## H6InGaN2F6 (space group Cm, No. 8), +2% equibiaxial strain in (001), other strain components zero
DFT-PBEsol results
mean electron mass: 0.56 electron masses

## CoFe7B4 (space group Amm2, No. 38)
PET-OMat-S (machine-learned potential) results
volume: 9.0 Å³ per atom

## In3GaTa4O16 (space group C2, No. 5)
DFT-r2SCAN results
volume: 11.8 Å³ per atom

## W2Co3Ag3 (space group Amm2, No. 38), [100], [001] shear strain component = +0.75%
DFT-PBEsol results
density of states within about 0.2 eV of the Fermi level: 1.020 states/eV per atom
energy relative to the unstrained cell: 0.132 meV/atom
shear stress: 0.398 GPa

## TiNi7 (space group P-6m2, No. 187), with the lattice vectors of VNi7
AM05 results
remark: doubtful
density of states within about 0.2 eV of the Fermi level: 1.602 states/eV per atom
spin polarisation near the Fermi level: -29.39 %

## FeNb2S6 (space group Cm, No. 8), Cm-ordered, unlike-pair fraction 56%
HISS results
remark: doubtful: it includes the strain energy of another functional's geometry
energy relative to the Cm order with 67% unlike pairs: -21.04 meV/atom

## Co3Sn2S2 (space group R-3m), -1% biaxial strain in the (10-10) plane
DFT-PBEsol results
density of states within about 0.2 eV of the Fermi level: 0.530 states/eV per atom
spin polarisation near the Fermi level: 24.02 %
largest spin moment on one atom: 0.330 μB
energy relative to the unstrained cell: 2.338 meV/atom
mean in-plane stress, positive in tension: -2.434 GPa
measured: unstrained Co3Sn2S2 (rhombohedral shandite, R-3m): ordered moment 0.33 μB (single crystal, for Co, 10 K, SQUID hysteresis loop)

## Ti3Pt4Bi4 (space group I-42m, No. 121)
GLLB-SC results
computed smallest direct gap: 1.163 eV

## NbCo2Fe (space group P4/mmm)
DFT-PBEsol results
remark: not the ground state
bulk modulus: 214 GPa

## TlCuSe (space group P6_3/mmc, No. 194)
DFT-PBEsol results
volume: 22.8 Å³ per atom

## Rb4BeAsP (space group R3m, No. 160)
PET-OMAD-S (machine-learned potential) results
remark: without LO-TO splitting
top optical phonon: 815 cm⁻¹

## Sc3RhRu2Ge3 (space group Amm2, No. 38)
SevenNet-l3i5 (machine-learned potential) results
bulk modulus: 139 GPa